DFT results

1. BaAlGeH (space group P3m1): r2SCAN enthalpy of formation -0.64 eV atom⁻¹
2. BaBAsO5 (space group P3121): r2SCAN+rVV10 enthalpy of formation -2.44 eV atom⁻¹
3. ceria (CeO2) (space group Fm-3m), interstitial Li: the study of a defect in HSE06 (with r2SCAN's lattice and size correction) donor level below the CBM (HSE06) 0.41 eV, HSE06 ionization energy of the deepest defect level, measured from the nearer band edge 0.41 eV
4. Bi4GeTe7 (space group P-3m1): r2SCAN+rVV10 bulk modulus B 32 GPa
5. La16C (space group P3m1): r2SCAN+rVV10 calculated band gap 0.00 eV
6. GaAlSb2 (space group R3m): r2SCAN shear modulus μ 33 GPa, Young's modulus 83 GPa
7. Ho8Cr7O28(PO4) (space group I222): r2SCAN+U V/N 12.8 A^3/atom
8. Ti3PdO (space group I4/mcm): r2SCAN (remark: the magnetic order is undecided) total magnetic moment per atom 0.27 μ_B/atom
9. Er2AgAl3 (space group R-3m): r2SCAN (remark: 4f moments left out) total magnetic moment per atom 0.00 μ_B/atom
10. CdZn2Se3 (space group Cc): the study of doping limits (r2SCAN+rVV10, against HSE06's band edges) n-type pinning energy below the CBM -0.30 eV, VBM-referenced Fermi energy at the hole-doping limit -0.37 eV
11. YMg4Pd (space group Pmma): r2SCAN+rVV10 Wulff shape elongation 1.03, equilibrium morphology flatness 1.06, surface area fraction of the dominant form on the equilibrium crystal shape 42 %, mean surface energy of the equilibrium morphology 1.101 J/m^2, energy of formation of a 5 nm nanocrystal -0.138 eV atom⁻¹, sphericity of the Wulff shape 0.96
12. Y2O3 (yttrium oxide) (space group R-3): HSE06 total magnetic moment per atom 0.00 μ_B/atom
13. RbCu3S2 (space group C2/m): DD-RSH-CAM with spin-orbit coupling calculated smallest vertical gap relative to the band gap E_g, both from DD-RSH-CAM 0.06 eV
14. L12 MnNi3 (space group Pm-3m): r2SCAN maximum atomic magnetic moment μ_max 3.54 μB, magnetic polarization J 1.45 T, magnitude of the spin polarization at the Fermi level 30 %, energy of the lowest non-ferromagnetic order relative to the ferromagnetic state 92 meV per magnetic atom [experiment: ordered moment 3.5 μB (for Mn, neutron diffraction), saturation magnetisation 1 T (L1_2)]
15. chalcopyrite CuGaS2 (space group I-42d): the study of doping limits (r2SCAN, against HSE06's band edges) VBM-referenced Fermi energy at the hole-doping limit -0.33 eV, n-type pinning energy below the CBM 0.71 eV
16. Mg2WPd9 (space group P4/mmm): r2SCAN bulk modulus B 163 GPa
17. Cd3ZnS4 (space group P-43m): an optimally tuned hybrid (PBE-based, with a spin-orbit correction) calculated smallest vertical gap minus fundamental gap at the optimally tuned hybrid level 0.00 eV
18. MnIn7Ga24N32 (space group P-43m): r2SCANh V/N 12.2 A^3/atom
19. BiAl(BO3)2 (space group C2): r2SCAN calculated band gap 4.62 eV
20. orthorhombic neodymium gallate: HSE06 with spin-orbit coupling where it matters, at 300 K (remark: without spin-orbit coupling) n-type DOS effective mass m_d* at the HSE06 level 0.46 m₀
21. Lu2WO6 (space group P2/c), (013) surface: r2SCAN γ_surf 1.02 J/m^2
22. PbTeO3 (lead tellurite) (space group P21/m): r2SCAN r2SCAN high-frequency relative permittivity 5.03
23. Th2Al3Si (space group Pmm2), (110) surface: r2SCAN electron work function 3.80 eV
24. Ag4SiO4 (space group P42/n), (111) surface: r2SCAN ionization potential 6.10 eV